Simulation summary

| Crystal | Symmetry | Method | Result | experiment |
|---|---|---|---|---|
| rhombohedral Bi2Cs2HgRb2 | R-3m, no. 166 | PET-OMAD-S (machine-learned potential) | elastic stiffness constant C44 2.18 GPa; Hill-averaged Poisson ratio 0.308 | - |
| tetragonal BaCu2InSe4 | I-42m, no. 121 | MACE-MPA-0 (machine-learned potential) | elastic stiffness constant C44 14.35 GPa; maximum phonon frequency at Γ (simulation cell) 207.7 cm-1; Hill-averaged Poisson ratio 0.365; longitudinal wave speed cL in a polycrystal 3.430 km/s; polycrystalline transverse sound velocity 1.582 km/s; elastic Debye temperature θD 178.3 K | - |
| tetragonal Cs4HITe | I4mm, no. 107 | PET-OMat-S (machine-learned potential) | elastic stiffness constant C44 4.46 GPa; Hill-averaged Poisson ratio 0.278; longitudinal wave speed cL in a polycrystal 2.033 km/s; polycrystalline transverse sound velocity 1.128 km/s; elastic Debye temperature θD 101.9 K | - |
| tetragonal Ga2HfZr2 | P4/mbm, no. 127 | r2SCAN meta-GGA | elastic stiffness constant C44 100.7 GPa; Hill-averaged Poisson ratio 0.237; longitudinal wave speed cL in a polycrystal 5.178 km/s; polycrystalline transverse sound velocity 3.040 km/s; elastic Debye temperature θD 371.7 K | - |
| trigonal ordered PbSn2S1.5Se1.5 | P-3m1, no. 164 | MACE-MPA-0 (machine-learned potential) | elastic stiffness constant C44 33.13 GPa; Hill-averaged Poisson ratio 0.316; longitudinal wave speed cL in a polycrystal 3.503 km/s; polycrystalline transverse sound velocity 1.818 km/s; elastic Debye temperature θD 201.5 K | - |
| trigonal ordered Cd0.125Zn0.875S0.75Te0.25 | P3m1, no. 156 | SevenNet-0+D3(BJ) (machine-learned potential) | elastic stiffness constant C44 15.54 GPa; Hill-averaged Poisson ratio 0.368 | - |
| rhombohedral Ni5Pt3 | R3m, no. 160 | MEAM (force field) | elastic stiffness constant C44 67.28 GPa; Hill-averaged Poisson ratio 0.346; longitudinal wave speed cL in a polycrystal 4.763 km/s; polycrystalline transverse sound velocity 2.309 km/s; elastic Debye temperature θD 330.4 K | - |
| tetragonal AlMo2W | P4_2/mmc, no. 131 | PET-OMAD-S (machine-learned potential) | elastic stiffness constant C44 110.1 GPa; Hill-averaged Poisson ratio 0.262; longitudinal wave speed cL in a polycrystal 6.085 km/s; polycrystalline transverse sound velocity 3.458 km/s; elastic Debye temperature θD 464.2 K | - |
| LaYRuPd | F-43m | DFT (PBEsol) | elastic stiffness constant C44 21.60 GPa; Hill-averaged Poisson ratio 0.394; longitudinal wave speed cL in a polycrystal 3.934 km/s; polycrystalline transverse sound velocity 1.644 km/s; elastic Debye temperature θD 200.2 K | - |
| Ta8Cr | I4/mmm | MACE-MPA-0 (machine-learned potential) | elastic stiffness constant C44 48.65 GPa; Hill-averaged Poisson ratio 0.383; longitudinal wave speed cL in a polycrystal 4.210 km/s; polycrystalline transverse sound velocity 1.836 km/s; elastic Debye temperature θD 238.0 K | - |
| tetragonal Ba4F10Sn | I4/m, no. 87 | SevenNet-l3i5 (machine-learned potential) | elastic stiffness constant C44 20.22 GPa; Hill-averaged Poisson ratio 0.336; longitudinal wave speed cL in a polycrystal 4.293 km/s; polycrystalline transverse sound velocity 2.135 km/s; elastic Debye temperature θD 263.4 K | - |
| tetragonal CuGaNSr | P4/nmm, no. 129 | PET-OMat-S (machine-learned potential) | elastic stiffness constant C44 23.89 GPa; Hill-averaged Poisson ratio 0.331; longitudinal wave speed cL in a polycrystal 4.542 km/s; polycrystalline transverse sound velocity 2.284 km/s; elastic Debye temperature θD 292.9 K | - |
| trigonal LaO6SbSn | P312, no. 149 | MACE-MPA-0 (machine-learned potential) | elastic stiffness constant C44 50.36 GPa; Hill-averaged Poisson ratio 0.313; longitudinal wave speed cL in a polycrystal 5.683 km/s; polycrystalline transverse sound velocity 2.965 km/s; elastic Debye temperature θD 404.0 K | - |
| trigonal Mo2P4TaW | P3m1, no. 156 | PET-OMat-S (machine-learned potential) | elastic stiffness constant C44 179.2 GPa; Hill-averaged Poisson ratio 0.232; longitudinal wave speed cL in a polycrystal 6.454 km/s; polycrystalline transverse sound velocity 3.814 km/s; elastic Debye temperature θD 511.6 K | - |
| trigonal AlAs3Ga5N3 | P31m, no. 157 | PET-MAD-S 1.6 (machine-learned potential) | elastic stiffness constant C44 47.12 GPa; Hill-averaged Poisson ratio 0.282; hardness (Vickers, empirical estimate) 7.917 GPa; longitudinal wave speed cL in a polycrystal 5.657 km/s; polycrystalline transverse sound velocity 3.117 km/s; elastic Debye temperature θD 406.5 K | - |
| trigonal ordered Cd0.75Hg0.25S0.5Te0.5 | P3m1, no. 156 | DFT (PBEsol) | elastic stiffness constant C44 11.60 GPa; Hill-averaged Poisson ratio 0.367; longitudinal wave speed cL in a polycrystal 3.321 km/s; polycrystalline transverse sound velocity 1.523 km/s; elastic Debye temperature θD 165.7 K | - |
| trigonal Pt4Rh7Ru | P-3m1, no. 164 | MACE-MPA-0 (machine-learned potential) | elastic stiffness constant C44 99.42 GPa; Hill-averaged Poisson ratio 0.310 | - |
| rhombohedral Mo2TaW2 | R-3m, no. 166 | PET-OMat-S (machine-learned potential) | elastic stiffness constant C44 115.2 GPa; Hill-averaged Poisson ratio 0.321; longitudinal wave speed cL in a polycrystal 5.133 km/s; polycrystalline transverse sound velocity 2.635 km/s; elastic Debye temperature θD 346.0 K | - |
| tetragonal Ag2Al2Sr | P4/nmm, no. 129 | PET-OMat-S (machine-learned potential) | elastic stiffness constant C44 22.75 GPa; Hill-averaged Poisson ratio 0.352; longitudinal wave speed cL in a polycrystal 3.870 km/s; polycrystalline transverse sound velocity 1.847 km/s; elastic Debye temperature θD 219.4 K | - |
| hexagonal Ni3Pt2Y | P6/mmm, no. 191 | PET-OMat-S (machine-learned potential) | elastic stiffness constant C44 64.43 GPa; Hill-averaged Poisson ratio 0.311; longitudinal wave speed cL in a polycrystal 4.622 km/s; polycrystalline transverse sound velocity 2.419 km/s; elastic Debye temperature θD 322.7 K | - |
| MgAgCu2 | I4/mmm | EAM (force field) | elastic stiffness constant C44 48.99 GPa; Hill-averaged Poisson ratio 0.378; longitudinal wave speed cL in a polycrystal 4.610 km/s; polycrystalline transverse sound velocity 2.043 km/s; elastic Debye temperature θD 272.6 K | - |
| hexagonal Co3FeSc2 | P6_3/mmc, no. 194 | PET-OMat-S (machine-learned potential) | elastic stiffness constant C44 38.27 GPa; Hill-averaged Poisson ratio 0.321; longitudinal wave speed cL in a polycrystal 5.042 km/s; polycrystalline transverse sound velocity 2.591 km/s; elastic Debye temperature θD 359.4 K | - |
| tetragonal InPt2Ti2 | P4/mbm, no. 127 | PET-MAD-S 1.6 (machine-learned potential) | elastic stiffness constant C44 65.15 GPa; Hill-averaged Poisson ratio 0.343; longitudinal wave speed cL in a polycrystal 4.300 km/s; polycrystalline transverse sound velocity 2.103 km/s; elastic Debye temperature θD 272.6 K | - |
| tetragonal ordered Cs0.5K0.5CaBi | P4mm, no. 99 | PET-OMat-S (machine-learned potential) | elastic stiffness constant C44 4.55 GPa; Hill-averaged Poisson ratio 0.294; longitudinal wave speed cL in a polycrystal 2.455 km/s; polycrystalline transverse sound velocity 1.326 km/s; elastic Debye temperature θD 124.5 K | - |
| tetragonal NiRu2Y3 | P4/mmm, no. 123 | PET-OMat-S (machine-learned potential) | elastic stiffness constant C44 30.88 GPa; Hill-averaged Poisson ratio 0.325; longitudinal wave speed cL in a polycrystal 4.491 km/s; polycrystalline transverse sound velocity 2.287 km/s; elastic Debye temperature θD 283.1 K | - |
| GaN | - | DFT (PBEsol) | elastic stiffness constant C44 92.07 GPa; Hill-averaged Poisson ratio 0.259; longitudinal wave speed cL in a polycrystal 7.368 km/s; polycrystalline transverse sound velocity 4.202 km/s; elastic Debye temperature θD 618.5 K | C44 105 GPa (wurtzite), Poisson's ratio 0.23 (wurtzite), longitudinal speed of sound 8 km/s (wurtzite), transverse speed of sound 4.44 km/s (from the single-crystal elastic constants), Debye temperature 600 K (298 K) |
| trigonal Al7Zn2 | P-31m, no. 162 | MACE-MPA-0 (machine-learned potential) | elastic stiffness constant C44 22.73 GPa; Hill-averaged Poisson ratio 0.377; longitudinal wave speed cL in a polycrystal 5.334 km/s; polycrystalline transverse sound velocity 2.371 km/s; elastic Debye temperature θD 314.3 K | - |
| Zn3Se2Te | P63mc | PET-OMat-S (machine-learned potential) | elastic stiffness constant C44 19.56 GPa; Hill-averaged Poisson ratio 0.298 | - |
| tetragonal IrSrTa | P4/nmm, no. 129 | PET-MAD-S 1.6 (machine-learned potential) | elastic stiffness constant C44 27.90 GPa; Hill-averaged Poisson ratio 0.264; longitudinal wave speed cL in a polycrystal 3.142 km/s; polycrystalline transverse sound velocity 1.778 km/s; elastic Debye temperature θD 199.6 K | - |
| tetragonal Rh2Sn2Sr | I4/mmm, no. 139 | PET-OMat-S (machine-learned potential) | elastic stiffness constant C44 30.67 GPa; Hill-averaged Poisson ratio 0.323; longitudinal wave speed cL in a polycrystal 3.788 km/s; polycrystalline transverse sound velocity 1.938 km/s; elastic Debye temperature θD 226.4 K | - |
| CaPt2In | P63/mmc | SevenNet-0 (machine-learned potential) | elastic stiffness constant C44 21.80 GPa; Hill-averaged Poisson ratio 0.387; longitudinal wave speed cL in a polycrystal 3.243 km/s; polycrystalline transverse sound velocity 1.393 km/s; elastic Debye temperature θD 170.0 K | - |
| rhombohedral CdInPSe | R3m, no. 160 | MACE-MPA-0 (machine-learned potential) | elastic stiffness constant C44 15.71 GPa; Hill-averaged Poisson ratio 0.342; longitudinal wave speed cL in a polycrystal 3.917 km/s; polycrystalline transverse sound velocity 1.921 km/s; elastic Debye temperature θD 211.7 K | - |